DFT results

Zr12AgAl3 (P4/mmm) by DFT (r2SCAN) → density 6.33 g/cm³, energy above competing phases 26 meV/atom, cohesive energy 5.34 eV/atom, states at Fermi level 0.91 per eV per atom
Sc6Al2N (Fm-3m), (110) surface by DFT (r2SCAN) → work function 3.38 eV
hexagonal LaPd2Al3 (P6/mmm, no. 191) by anisotropic Eliashberg theory in r²SCAN → superconducting temperature by anisotropic Eliashberg theory in r2SCAN 0.8 K [measured: superconducting temperature = 0.8 K]
orthorhombic Mg3Fe2O7 (Cmc21, no. 36) by r²SCAN+U → energy of formation -2.14 eV per atom